| compound | space group | case | theory | remark | result | experimental value |
|---|---|---|---|---|---|---|
| Hf8Al3Ge | P422 | point defect Zn(Al) (site 2 of 3), 1 in 6 | DFT-PBEsol | - | a-axis length 6.664 Å; c lattice constant 5.236 Å; avg. dopant–NN distance (10 neighbors) 2.782 Å; relative change in volume per atom -0.469 % | - |
| titanium dioxide-II (100) surface | - | 9.1 Å film | MACE-MPA-0 (machine-learned potential) | - | γ_surf 1.00 J m-2 | TiO2 (rutile, P42/mnm): mean surface energy 2.2 J/m² (surface enthalpy) |
| In2Ga3AlP6 | C2 | - | PBE+D3 | - | hole eff. mass (directional harmonic avg.) 0.205 mₑ | - |
| FeOCl-type titanium nitride bromide | - | free-standing 2D crystal, 1 layer | r²SCAN+rVV10 | - | IP 6.55 eV | - |
| ordered WS0.8Se0.4Te0.8 | Cm | - | DFT (LDA) | doubtful: it includes the strain energy of another functional's geometry | E_form -0.55 eV per atom | - |
| Ag6InSn | P4/mmm | point defect Cd(In), 1 in 4 | DFT-r2SCAN | - | mean density of states in a window of roughly ±0.4 eV centred on E_F 0.289 states/eV per atom | - |
| In (indium) | I4/mmm | (001) surface plane, 6.8 Å film | DFT-r2SCAN | doubtful: the k-mesh, or the interpolation on it, may be too coarse | mean density of states in a window of roughly ±0.2 eV centred on E_F 0.414 states/eV per atom | - |
| PbSiGeC | I212121 | - | rSCAN | doubtful: it includes the strain energy of another functional's geometry | E_form 0.57 eV per atom | - |
| CuGa2SiN4 (11-20) surface | P-6m2 | 8.0 Å film | PET-OMAD-S (machine-learned potential) | - | γ_surf 1.76 J m-2 | - |
| Ta2PdS6 | C2/m | free-standing 2D crystal, 1 layer | PBE+D3(BJ) | - | theoretical bandgap 0.00 eV | Ta2PdS6 (C2/m): band gap 0.82 eV (nanostructure, 3 layers) |
| HfSnS2Se2 | P3m1 | point defect F(S) (next to 3 Hf), 1 in 8 | rVV10 | doubtful | net spin magnetization integrated over the cell 0.231 μB; largest atomic spin magnetic moment 0.021 μB | - |
| GeSb2Se2Te2 (10-11) surface | R-3m | 10.6 Å film | DFT-PBEsol | - | CBM depth below vacuum 4.47 eV | - |
| Fe2Ni2AsP | R-3m | - | PW91 | - | net magnetization 0.22 μB per atom | - |
| ordered In0.25Al0.75As (100) surface | I4/mmm | 8.1 Å film | DFT (LDA) | doubtful: it includes the strain energy of another functional's geometry | γ_surf 0.61 J m-2 | - |
| GaAl2P2As | Imm2 | neutral point defect O(i), 30-atom cell | HSE06@PBE | - | theoretical largest E_g near the Fermi energy 2.228 eV; theoretical gap between the highest occupied and lowest unoccupied levels 2.228 eV | - |
| ordered InSe0.5S0.5 | Cm | free-standing 2D crystal, 1 layer | r²SCAN+D3(BJ) | doubtful | IP 5.85 eV | - |